Compound; Symmetry; Case; expt.; Functional; Remark; Result
Cu4AlInS6; Cm; +2% uniaxial strain along [001], other dimensions held; -; HSE06; -; "density of states within about 0.4 eV of the Fermi level 0.421 states/eV per atom; energy relative to the unstrained cell 2.679 meV/atom; uniaxial stress, positive in tension 2.213 GPa"
Ce2PdIn8; P4/mmm; -; -; r2SCAN; -; "density of states within about 0.4 eV of the Fermi level 0.638 states/eV per atom; spin polarisation near the Fermi level 35.00 %; largest spin moment on one atom 0.897 μB"
MoVP2; P-6m2; -; -; r2SCAN; -; "density of states within about 0.4 eV of the Fermi level 0.522 states/eV per atom; energy relative to the P63/mmc order 39.94 meV/atom"
MnCu4In; F-43m; spins parallel; MnCu4In (P63mc): ordered moment = 4.5 μB (for Mn, at 22 K, by neutron diffraction); OFR2; -; "density of states within about 0.4 eV of the Fermi level 0.344 states/eV per atom; spin polarisation near the Fermi level 13.18 %; largest spin moment on one atom 3.959 μB"
Pt4NbSe8Te2; P3m1; -; -; r2SCAN+D3(BJ); -; density of states within about 0.4 eV of the Fermi level 0.306 states/eV per atom
PtWGe; Pnma; -; -; HSE06; -; density of states within about 0.4 eV of the Fermi level 0.405 states/eV per atom
HfCu2Te3; P2_1/m; -; -; LDA; -; density of states within about 0.4 eV of the Fermi level 0.136 states/eV per atom
Mn5B2Si; I4/mcm; -; -; r2SCAN; -; "density of states within about 0.4 eV of the Fermi level 0.528 states/eV per atom; spin polarisation near the Fermi level 45.43 %; largest spin moment on one atom 2.265 μB"
MoCuSe4; P-1; -; -; r2SCAN; -; density of states within about 0.4 eV of the Fermi level 0.505 states/eV per atom
Ir2Bi2O7 pyrochlore; -; -0.8% strain applied along the [111] axis; -; PBEsol; -; "density of states within about 0.4 eV of the Fermi level 0.339 states/eV per atom; energy relative to the unstrained cell 0.664 meV/atom; uniaxial stress, positive in tension -1.904 GPa"
Si8Ge3C3Sn2; Pm; at 3 GPa; -; SCAN+rVV10; -; density of states within about 0.4 eV of the Fermi level 0.103 states/eV per atom
CuBaTeO6; P-31m; -; -; r2SCAN+D3(BJ); -; density of states within about 0.4 eV of the Fermi level 0.418 states/eV per atom
Bi2Sr2S7; Imma; -; -; r2SCAN; -; density of states within about 0.4 eV of the Fermi level 0.252 states/eV per atom
SiW2AlC2; P6_3/mmc; -; -; LDA; -; density of states within about 0.4 eV of the Fermi level 0.411 states/eV per atom
Al2In5N3Sb4; R3m; -; -; PBEsol; doubtful; density of states within about 0.4 eV of the Fermi level 0.176 states/eV per atom
MoHf5C6; C2/m; -; -; r2SCAN; -; density of states within about 0.4 eV of the Fermi level 0.276 states/eV per atom
Pd2Cr; P2_1/m; biaxially strained by +2.4% in the (001) plane; -; rMS-RPBEl; -; "density of states within about 0.4 eV of the Fermi level 0.987 states/eV per atom; largest spin moment on one atom 3.234 μB"
Sn2AuPd9; P4/mmm; -; -; BLYP; -; density of states within about 0.4 eV of the Fermi level 0.739 states/eV per atom
NpSn3; Pm-3m; +4.5% biaxial strain in the (001) plane; unstrained NpSn3 (AuCu3 type, Pm-3m): ordered moment = 0.3 μB (for Np, Mössbauer resonance); PBEsol; -; "density of states within about 0.4 eV of the Fermi level 1.718 states/eV per atom; largest spin moment on one atom 3.858 μB; energy relative to the unstrained cell 28.01 meV/atom; mean in-plane stress, positive in tension 3.741 GPa"
Pt2Co; I4_1/amd; magnetic ordering: ferromagnetic; -; PBEsol; -; "density of states within about 0.4 eV of the Fermi level 1.159 states/eV per atom; spin polarisation near the Fermi level -43.10 %; largest spin moment on one atom 1.894 μB"
Zr2FeIn3; P63/mmc; -; -; SOGGA11; not the ground state; "density of states within about 0.4 eV of the Fermi level 1.124 states/eV per atom; spin polarisation near the Fermi level -19.71 %"
CuAg3Au3In5; P3m1; -; -; N12; -; density of states within about 0.4 eV of the Fermi level 0.381 states/eV per atom
PtSn2VS8; P2/m; -3.6% strain applied along the [100] axis; -; rev-vdW-DF2; -; "density of states within about 0.4 eV of the Fermi level 0.313 states/eV per atom; spin polarisation near the Fermi level 57.37 %; largest spin moment on one atom 1.077 μB; energy relative to the unstrained cell 9.605 meV/atom; uniaxial stress, positive in tension -4.143 GPa"
Si5C; Fmmm; -; -; GFN1-xTB (tight binding); -; density of states within about 0.4 eV of the Fermi level 0.293 states/eV per atom